formula & space group & system & experiment & method & result \\
\hline
Ge7Si & Pmm2 & -3% biaxial strain in the (100) plane & - & GFN1-xTB (tight binding) & lowest optical phonon at the zone centre (negative if imaginary) 60.26 cm⁻¹ \\
BaPbZr2O6 & P4/mmm, no. 123 & under uniaxial strain of +1.6% in the [001] direction & - & RPBE & calculated band gap 3.30 eV \\
siderite (FeCO3) & - & -2% (11-20) biaxial strain & - & PBEsol & strain normal to the (11-20) plane 1.977 % \\
SnGeSeTe & Pmc21, no. 26 & +1% (100) biaxial strain & - & r2SCAN+rVV10 & calculated band gap 0.56 eV \\
In4AlN3P2 & R3m, no. 160 & - & - & PET-OMat-S (machine-learned potential) & lowest optical phonon at the zone centre (negative if imaginary) 39.91 cm⁻¹ \\
AlBP2 & P-4m2, no. 115 & - & - & r2SCAN & formation energy -0.34 eV per atom \\
CdTe & P63/mmc & - & CdTe (F-43m): volume = 34.01 Å³/atom (diffraction) & SevenNet-0 (machine-learned potential) & volume 29.4 Å³ per atom \\
Fe5Co4Ni & Cmmm, no. 65 & - & - & PBEsol & formation energy 0.00 eV per atom \\